DFT results

TeSe [C2], (100) surface, 22.3 Å film / HSE06@PBE / calculated electronic band gap: 0.65 eV; vs experimental value: bulk Se0.5Te0.5 (alloy, P3121): optical gap 0.75 eV (approximate, nominal composition, optical absorption)
paratellurite (tellurium dioxide), neutral tellurium vacancy, Te-rich limit, 24-atom supercell / SevenNet-l3i5 (machine-learned potential) / formation energy: 4.97 eV
Si3CGe2 [I-4m2], (100) surface plane, 5.5 Å film with H-terminated surfaces / DFT (PBE) (remark: doubtful: it includes the strain energy of another functional's geometry) / surface formation energy with respect to the bulk and H2 molecules: -0.274 J/m^2
potassium bromide [R-3m], substitutional selenium impurity at the bromine site, doped at 1 in 16, biaxially strained by -2.4% in the (111) plane / HSE06 hybrid DFT / calculated maximum gap around the Fermi energy: 2.807 eV / calculated highest occupied to lowest unoccupied eigenvalue gap: 1.614 eV / net μ_spin per cell: 1 μ_B / highest spin moment of any atom: 0.516 μ_B; vs experimental value: undoped KBr (phase not stated): band gap 7.4 eV (single crystal, direct)
MoSi2-type Al2Fe [I4/mmm], (100) surface plane, thickness t = 8.9 Å / r²SCAN+rVV10 (remark: doubtful) / work function φ: 4.20 eV
6H-zinc(II) sulfide, (10-10) surface plane, thickness t = 10.9 Å / DFT (PBEsol) / CBM depth below vacuum: 4.16 eV; vs experimental value: ZnS (phase not stated): electron affinity 3.82 eV (300 K)
ZrSnS4, sheet / RPBE / CBM depth below vacuum: 6.15 eV
ordered Hg0.5Zn0.5S [P3m1] / DFT (PBEsol) / calculated electronic band gap: 0.39 eV
Al2InScO6 [R3], neutral aluminum vacancy (site 2 of 2), 40-site supercell / HSEsol / calculated maximum gap around the Fermi energy: 3.614 eV / calculated highest occupied to lowest unoccupied eigenvalue gap: 0.771 eV / net μ_spin per cell: 3 μ_B / highest spin moment of any atom: 0.547 μ_B
ordered Mo0.75W0.25 [Fm-3m] / DFT (PBEsol) / density of states within about 0.4 eV of the Fermi energy: 0.588 states/eV per atom / intraband plasma frequency ω_p (isotropic average): 7.793 eV / ρ × λ (directional average): 6.975 10⁻¹⁶ Ω m² / mixing enthalpy (reference states: Mo and W, both in space group Im-3m): -4.823 meV per atom
ordered Al3Si0.5Ge0.5 [P-6m2] / PBE+D3(BJ) / calculated electronic band gap: 0.00 eV
ordered Mg0.5Zn0.5Sn0.5Si0.5O3 [R3] / DFT (PBE) / static dielectric constant: 18.4
HfSnO4 [P21/m], (010) surface, 5.2 Å film / SevenNet-0+D3(BJ) (machine-learned potential) / specific surface energy: 1.80 J/m^2
elemental silver / DFT (PBEsol) / atomic volume: 16.6 Å³ per atom; vs experimental value: volume 16.87 Å³/atom (diffraction)
TiTaAl6 [Cmmm], neutral Al-on-Ti antisite, 32-atom cell, from the pure elements / DFT (PBE) (remark: doubtful: it includes the strain energy of another functional's geometry) / formation energy: 2.57 eV
orthorhombic tridymite (SiO2) [C2221], (110) surface, 13.1 Å film / r²SCAN+rVV10 / VBM depth below vacuum: 6.75 eV; vs experimental value: SiO2 (amorphous): ionisation energy 9.4 eV
hexagonal cadmium telluride, (11-20) surface plane, thickness t = 13.8 Å / DFT-LDA / calculated E_g (direct): 1.199 eV; vs experimental value: CdTe (P63mc): band gap 1.47 eV (film, UV-Vis absorption)
WN [P63mc], (10-10) surface, 10.0 Å film / DFT (PBEsol) / average nearest-neighbor distance ⟨d_NN⟩: 1.986 Å / slab thickness between the outermost nuclei: 8.696 Å / minimum atomic pair distance r_min: 1.952 Å
zinc-blende Si0.5Ge0.5, neutral germanium-on-silicon antisite, Si-rich limit, 32-atom supercell / DFT (PBEsol) (remark: doubtful) / formation energy: -0.09 eV
ordered Ta0.5Nb0.5As0.5P0.5 [Imm2], (010) surface plane, thickness t = 8.5 Å / MACE-MPA-0 (machine-learned potential) / specific surface energy: 2.16 J/m^2
Al5BN6 [R3], neutral boron self-interstitial, 48-site supercell / r2SCAN meta-GGA / net μ_spin per cell: 1 μ_B / highest spin moment of any atom: 0.268 μ_B
manganese ditelluride, (001) thin film, film thickness ~8 Å / DFT-LDA / magnetization M: 1.02 μB per atom
ScSi2NbO8 [I-4m2], neutral niobium-on-silicon antisite (site 2 of 2), 36-site supercell / DFT (PBEsol) (remark: doubtful) / net μ_spin per cell: 0.999 μ_B
Mg3ZnTe4 [P-43m], Cl substituting for Te, 1 in 16 / SCAN (remark: doubtful) / net μ_spin per cell: 0.250 μ_B / highest spin moment of any atom: 0.052 μ_B
WSeTe [Imm2], 2D slab, 2L / rev-vdW-DF2 / CBM depth below vacuum: 3.89 eV
Pb2ZrTiO6 [Amm2], (010) surface, 4.0 Å film / DFT-LDA (remark: doubtful: it includes the strain energy of another functional's geometry) / specific surface energy: 1.18 J/m^2
MoNbSe4 [P-6m2], substitutional sulfur impurity at the selenium site (next to 3 Nb), substituted fraction x = 1/16 / rev-vdW-DF2 (remark: doubtful) / density of states within about 0.4 eV of the Fermi energy: 0.389 states/eV per atom
anti-ThCr2Si2-type BiCe2O2 [I4/mmm], (101) surface plane, thickness t = 3.9 Å / DFT (PBE) / average nearest-neighbor distance ⟨d_NN⟩: 2.403 Å / slab thickness between the outermost nuclei: 2.000 Å / minimum atomic pair distance r_min: 2.210 Å
In2AlP2As [Cm] / DFT (PBE) / average distance from In to its 4 nearest neighbors: 2.594 Å / average distance from Al to its 4 nearest neighbors: 2.444 Å
Cu2InAl3 [Fmm2], (110) surface, 8.6 Å film / PBEsol+D3(BJ) / work function φ: 4.27 eV
germanium, neutral vacancy, 32-atom host supercell, chemical potentials taken from the elemental phases / MACE-MPA-0 (machine-learned potential) / formation energy: 1.77 eV; vs experimental value: Ge (Fd-3m): vacancy formation energy 2.01 eV (from quenched-in thermal acceptors, quenching and annealing)
Na2SeO [P4/mmm], (110) surface, 4.1 Å film / DFT (PBE) / specific surface energy: 0.33 J/m^2